hybrid DFT (HSE06) gives Zn3V2O8 (space group Cmce) a calculated direct band gap of 4.40 eV and a calculated band gap in the presence of spin-orbit coupling of 4.33 eV. Experimentally, Zn3V2O8 (Cmce) has a band gap of 2.96 eV (powder, UV-vis absorption edge with integrating sphere).
hybrid DFT (HSE06) gives CHCl3 (space group Pnma) a calculated direct band gap of 6.23 eV and a calculated band gap in the presence of spin-orbit coupling of 6.23 eV.
hybrid DFT (HSE06) predicts that YbK6Br8 (space group Fm-3m) has a calculated direct band gap of 2.78 eV, a calculated band gap in the presence of spin-orbit coupling of 2.14 eV and a calculated direct band gap with SOC of 2.14 eV.
hybrid DFT (HSE06) predicts that C13H11NO4 (space group P-1) has a calculated direct band gap of 2.99 eV and a calculated band gap in the presence of spin-orbit coupling of 2.94 eV.